r²SCAN predicts that As_In× (next to 4 As) in ordered InP0.5As0.5 [R3m, No. 160] (32 atoms per supercell, pure elements as reference) has a formation energy of 2.1 eV.

MACE-MPA-0 (machine-learned potential) gives ordered Mg0.25Cd0.75O [Cmc21, No. 36] a volume of 16 Å³ per atom.

GGA-PBEsol gives BiPd [P63/mmc, No. 194] a lattice constant a of 4.263 Å, a lattice constant c of 5.617 Å, a density of 11.85 g/cm³, a mean distance to the nearest neighbour of 2.821 Å and a shortest distance between two atoms of 2.809 Å. Experiment gives it a = 4.23, c = 5.69 Å (diffraction) and a density of 11.88 g/cm³ (sobolevskite, X-ray density).

r²SCAN predicts that a (0 0 1)-oriented thorium monoantimonide surface [Fm-3m, No. 225] (film thickness 9.4 Å) has a density of states within about 0.2 eV of the Fermi level of 0.584 states/eV per atom.

GGA-PBE predicts that silver bismuth disulfide [R-3m, No. 166] has a volume of 23 Å³ per atom. As measured, AgBiS2 (P-3m1) has a volume of 22.79 Å³/atom (diffraction).

GGA-PBEsol gives Se_P in ordered AlAs0.5P0.5 [P-4m2, No. 115] (site fraction 1/8) a lattice constant a of 3.949 Å, a lattice constant c of 5.576 Å, a mean distance from the doped site to its 4 nearest neighbours of 2.538 Å and a change in volume per atom of 0.401 %.

GGA-PBEsol gives MnP4Rh [P2/m, No. 10] a net magnetic moment of 0.0 μB per atom.

r²SCAN predicts that a (1 0 0)-oriented ordered MoAs0.5P0.5 surface [Pmn21, No. 31] (film thickness 9.9 Å) (remark: doubtful: it includes the strain energy of another functional's geometry) has a surface energy of 1.8 J/m².

DFT-LDA predicts that As substituting for S in 2H-WS2 [P63/mmc] (under +2.4% of biaxial strain in the (0001) plane, 1 in 16) (remark: doubtful: it includes the strain energy of another functional's geometry) has a substitution energy of 2.0 eV.

vdW-DF-cx gives a (1 0 0)-oriented MgO2Pb surface [P4/nmm, No. 129] (film thickness 6.4 Å) (remark: doubtful: it includes the strain energy of another functional's geometry) a surface energy of 1.0 J/m².

r2SCAN+D4 predicts that ytterbium monotelluride [Fm-3m, No. 225] (remark: 4f levels left out) has a calculated smallest direct gap of 2.807 eV.

r2SCAN+D3(BJ) predicts that ordered BiSbTe2.75Se0.25 [Pm, No. 6] has a calculated band gap of 0.3 eV.

r2SCAN+D3(BJ) gives Bi2O2BrCl [Imma] a calculated band gap of 2.7 eV.

GGA-PBE gives a (0 0 1)-oriented C54-titanium disilicide surface (film thickness 8.5 Å) a surface energy of 1.9 J/m².

GGA-PBE gives Mg4Cu3AuSn4 [P-43m] a density of 6.316 g/cm³, a mean distance to the nearest neighbour of 2.713 Å, a lattice constant a of 6.319 Å, a mean distance from Cu to its 8 nearest neighbours of 2.719 Å and a mean distance from Au to its 8 nearest neighbours of 2.792 Å.

PET-OMat-S (machine-learned potential) gives ordered InP0.5Sb0.5 [R3m, No. 160] a shear modulus (Hill average) of 20.62 GPa, a Young's modulus (Hill average) of 53.42 GPa, an elastic constant C11 of 75.40 GPa, an elastic constant C12 of 27.65 GPa, an elastic constant C13 of 24.90 GPa and an elastic constant C33 of 86.52 GPa.